When Cs6Au2IBr3 (C2) is calculated with DFT-r2SCAN, the lattice constant a is 9.049 angstrom, the b-axis length is 15.69 angstrom, the lattice parameter c is 9.043 angstrom, the ρ is 4.277 g/cc, the mean nearest-neighbor separation is 3.637 angstrom and the lattice parameter β (conventional cell) is 109.6 deg.
We ran DFT-PBEsol on SrInBi2 (C2/m, No. 12) and found that its lattice constant a is 7.014 angstrom, its b-axis length is 7.067 angstrom, its lattice parameter c is 4.833 angstrom, its ρ is 8.601 g/cc, its mean nearest-neighbor separation is 3.467 angstrom and its avg. distance from Sr to its 12 NNs is 3.486 angstrom.
We ran DFT-r2SCAN on Nb5Cr (Cmmm, No. 65) (-1.2% biaxial strain in the (010) plane) and found that its lattice constant a is 4.653 angstrom, its b-axis length is 13.59 angstrom, its lattice parameter c is 3.201 angstrom, its ρ is 8.476 g/cc, its mean nearest-neighbor separation is 2.710 angstrom and its min. Cr–1NN distance is 2.658 angstrom.
When AuPt2Zn (I-4m2, No. 119) (-2% biaxial strain in the (001) plane) is calculated with DFT-r2SCAN, the lattice constant a is 3.937 angstrom, the lattice parameter c is 7.892 angstrom, the ρ is 17.72 g/cc, the mean nearest-neighbor separation is 2.784 angstrom, the min. Zn–1NN distance is 2.784 angstrom and the maximum first-shell Zn–neighbour separation r_max is 2.787 angstrom.
When Ti3Co2Cu (P4/mmm) is calculated with DFT-r2SCAN, the lattice constant a is 3.015 angstrom, the lattice parameter c is 9.050 angstrom, the ρ is 6.560 g/cc, the mean nearest-neighbor separation is 2.599 angstrom, the min. Co–1NN distance is 2.585 angstrom and the maximum first-shell Co–neighbour separation r_max is 2.609 angstrom.
Experiment gives SnS (Pnma) a = 11.188, b = 3.977, c = 4.318 Å (295 K, powder XRD, on the paper's own axes). Experiment gives unstrained SnS (Pnma) a density of 5.08 g/cm³ (288 to 298 K). We ran DFT-HSE06 on alpha-SnS (-1.5% uniaxial strain along [010]) and found that its lattice constant a is 11.39 angstrom, its b-axis length is 3.906 angstrom, its lattice parameter c is 4.555 angstrom, its ρ is 4.940 g/cc, its mean nearest-neighbor separation is 2.630 angstrom and its min. S–1NN distance is 2.630 angstrom.
When Sc2AlN3 (I4/mmm, No. 139) (+1.5% uniaxial strain along [001]) is calculated with DFT-HSE06, the lattice constant a is 3.099 angstrom, the lattice parameter c is 13.18 angstrom, the ρ is 4.169 g/cc, the mean nearest-neighbor separation is 2.112 angstrom, the min. Al–1NN distance is 2.094 angstrom and the maximum first-shell Al–neighbour separation r_max is 2.191 angstrom.
When ScCu4In (F-43m, No. 216) is calculated with DFT-r2SCAN, the lattice constant a is 7.014 angstrom, the ρ is 7.968 g/cc, the mean nearest-neighbor separation is 2.621 angstrom, the min. In–1NN distance is 2.908 angstrom and the maximum first-shell In–neighbour separation r_max is 3.037 angstrom.
We ran DFT-r2SCAN on CaMgAg4 (F-43m, No. 216) and found that its lattice constant a is 7.898 angstrom, its ρ is 6.686 g/cc and its mean nearest-neighbor separation is 2.947 angstrom.
We ran DFT-r2SCAN on SrCa3S4 (P4/mmm, No. 123) (-0.75% uniaxial strain along [110]) and found that its lattice constant a is 4.087 angstrom, its lattice parameter c is 11.58 angstrom, its ρ is 2.886 g/cc, its mean nearest-neighbor separation is 2.842 angstrom, its min. Ca–1NN distance is 2.818 angstrom and its maximum first-shell Ca–neighbour separation r_max is 2.946 angstrom.
We ran DFT-r2SCAN on MgZnO2 (P-6m2) and found that its lattice constant a is 3.472 angstrom, its lattice parameter c is 4.276 angstrom, its ρ is 4.528 g/cc, its mean nearest-neighbor separation is 2.004 angstrom, its min. O–1NN distance is 2.004 angstrom and its maximum first-shell O–neighbour separation r_max is 2.138 angstrom.
When ScCuO2 (P63/mmc) is measured, a = 3.218, c = 11.405 Å (250 K, diffraction). We ran DFT-r2SCAN on hexagonal delafossite ScCuO2 and found that its lattice constant a is 3.225 angstrom, its lattice parameter c is 11.39 angstrom, its ρ is 4.547 g/cc, its mean nearest-neighbor separation is 1.902 angstrom, its min. Sc–1NN distance is 2.123 angstrom and its maximum first-shell Sc–neighbour separation r_max is 2.123 angstrom.
In the lab, unstrained InTe (Fm-3m) shows a = 6.177 Å (298 K). In the lab, unstrained InTe (I4/mcm) shows a density of 6.29 g/cm³ (298 K). When rock salt InTe (-1% uniaxial strain along [111]) is calculated with DFT-r2SCAN, the lattice constant a is 6.223 angstrom, the ρ is 6.683 g/cc, the mean nearest-neighbor separation is 3.111 angstrom, the min. In–1NN distance is 3.111 angstrom, the maximum first-shell In–neighbour separation r_max is 3.111 angstrom and the mean transverse strain ε_trans is 0.352 %.
As measured, Pd3In (I4/mmm) has a = 4.1, c = 7.476 Å. When D022 Pd3In is calculated with DFT-r2SCAN, the lattice constant a is 4.124 angstrom, the lattice parameter c is 7.522 angstrom, the ρ is 11.27 g/cc, the mean nearest-neighbor separation is 2.791 angstrom, the min. In–1NN distance is 2.791 angstrom and the maximum first-shell In–neighbour separation r_max is 2.916 angstrom.
In the lab, NbRuSb (F-43m) shows a = 6.137 Å (experimental value quoted from Evers et al.). When half-Heusler NbRuSb (F-43m, No. 216) is calculated with DFT-r2SCAN, the lattice constant a is 6.162 angstrom, the ρ is 8.962 g/cc and the mean nearest-neighbor separation is 2.668 angstrom.
We ran DFT-PBEsol on InGaSTe (Pm, No. 6) and found that its lattice constant a is 4.803 angstrom, its b-axis length is 4.053 angstrom, its lattice parameter c is 10.60 angstrom, its ρ is 5.541 g/cc, its mean nearest-neighbor separation is 2.534 angstrom and its lattice parameter β (conventional cell) is 91.53 deg.